Crystal, Space group, Case, observed, Theory, Remark, Result
NaO9Rb2Ta3, No. 164, same cell size and shape as K2NaTa3O9, -, DD-PBE0, -, computed lowest direct bandgap 3.879 eV
carbon diselenide, No. 60, -, -, vdW-DF3-opt2, -, computed VBM–CBM gap 2.29 eV
VSi4, Im-3m, -, -, MACE-MPA-0 (machine-learned potential), -, formation energy from the elements 0.11 eV atom⁻¹
Ti2SnSSe5, P3m1, on the lattice of Hf2SnSSe5, -, evGW0@r²SCAN, -, computed VBM–CBM gap 1.02 eV
Sr2RhCdN, P4/mmm, +2% uniaxial strain along [001], -, MN15-L, -, density of states within about 0.2 eV of the Fermi energy 0.430 states/eV per atom
AgAlCl6FrK, No. 216, -, -, TM, -, optical transition energy (median) 9.374 eV
CaO10Pb4Sr, No. 1, -, -, HSE06, -, mean atomic volume 15.0 Å^3/atom
Cu2HgSSe3Si, No. 8, -, -, PET-OMat-S (machine-learned potential), -, formation energy from the elements -0.31 eV atom⁻¹
Al2AsBN2, No. 156, -, -, HSE06, -, computed VBM–CBM gap 1.39 eV
AuMn3N, No. 115, biaxially strained by -1.5% in the (110) plane, -, PBEsol, -, density of states within about 0.4 eV of the Fermi energy 0.874 states/eV per atom; max. atomic spin moment m_s 2.879 Bohr magnetons; E_strain 4.567 meV atom⁻¹; average in-plane stress (tensile positive) -4.244 GPa
Fe5Pb, No. 123, -, -, MS1, -, density of states within about 0.2 eV of the Fermi energy 0.722 states/eV per atom; spin polarisation near the Fermi level -51.51 %; max. atomic spin moment m_s 2.738 Bohr magnetons
Al10Cu2NbTaTi2, No. 139, -, -, PBEsol, -, mean atomic volume 15.3 Å^3/atom
Ba3Al3CdAu4, Cm, -, -, PET-MAD-S 1.6 (machine-learned potential), -, formation energy from the elements -0.63 eV atom⁻¹
NiSn2U, No. 129, -, -, HSE06, not the ground state; doubtful: it includes the strain energy of another functional's geometry, formation energy from the elements -0.42 eV atom⁻¹
Br2Fe2O4Sr3, No. 139, -, -, HSE06, "doubtful: the run may have ended in a false, metastable or unconverged electronic or spin state", computed VBM–CBM gap 0.00 eV
PtS2TaTe2, No. 10, -, -, r²SCAN+D3(BJ), -, density of states within about 0.2 eV of the Fermi energy 0.599 states/eV per atom
BaGa2MgSb4Sr, No. 8, -, -, r²SCAN, doubtful, density of states within about 0.2 eV of the Fermi energy 0.167 states/eV per atom
CuF4In, No. 215, P = 4 GPa, -, PBEsol, -, mean atomic volume 15.7 Å^3/atom
Al8C2S7O, Cm, +1.5% biaxial strain in the (010) plane, -, DD-RSH-CAM, -, computed VBM–CBM gap 3.48 eV
LaAsSb, P4/nmm, -, -, PBEsol, -, mean atomic volume 26.3 Å^3/atom
BrClIY, No. 2, [010] axis strained uniaxially by -1%, -, HSE06+D3(BJ), doubtful, electron effective mass 1.14 m_e
C3H5N3O4, Cc, at 6 GPa, "C3H5N3O4 (Cc): a = 3.622, b = 17.385, c = 9.026 Å (single crystal, 173 K, single-crystal X-ray diffraction, on the paper's own axes)", r²SCAN+D3(BJ), -, a-axis length 3.153 Å; length of lattice vector b 16.56 Å; c lattice constant 8.744 Å; mass density 2.140 g cm⁻³; nearest-neighbor distance averaged over all atoms 1.121 Å; d_min(H–first shell) 1.018 Å
Cd2Sn2HgTe5, P-1, P-1 order with 56% unlike pairs, -, r²SCAN, -, formation energy from the elements -0.29 eV atom⁻¹
MgS2Zn, No. 156, -, -, PBEsol, -, mean atomic volume 20.9 Å^3/atom